formula  symmetry  system  method  remark  computed E<sub>g</sub> [eV]  measured
RuIrNi<sub>2</sub>Al<sub>4</sub>  R-3m  (11-20) face, 8.3 Å thick film  r2SCAN  -  0.0  -
HfZr<sub>2</sub>N<sub>3</sub>  P2<sub>1</sub>/m  -  rMS-RPBEl  -  0.0  -
V<sub>3</sub>Rh<sub>7</sub>  C2/m  (100) face, 13.3 Å thick film  PBEsol  -  0.0  -
Hf<sub>2</sub>TiNbN<sub>4</sub>  I-4m2  -  HSE06  -  0.0  -
Sc<sub>6</sub>Sn<sub>2</sub>N  Fm-3m  -  BEEF-vdW  -  0.0  -
scheelite-type ScVO4  I41/a  (101) surface, 13.2 Å film  HSE06  -  4.2  bulk ScVO4 (I41/amd): optical gap 3.49 eV (77 K, lowest band of the luminescence excitation spectrum)
ZrVS<sub>4</sub>  Pc  (010) face, 6.0 Å thick film  HSE03  -  1.6  -
NaAuCo2O4  C2/m  -  HSE06  doubtful: the k-points may have missed a band edge, or a crossing of bands  2.5  -
Ni<sub>5</sub>GeAs<sub>2</sub>  Immm  (001) face, 16.8 Å thick film  LDA  -  0.0  -
In<sub>3</sub>SbTe<sub>2</sub>  P-3m1  (10-10) face, 7.5 Å thick film  HISS  -  0.7  -
Cs<sub>2</sub>In<sub>2</sub>As<sub>2</sub>O  C2/m  (010) face, 10.8 Å thick film  HSE12  -  1.7  -
ZrCu<sub>2</sub>Zn  Fm-3m  (110) face, 4.3 Å thick film  r2SCAN  -  0.0  -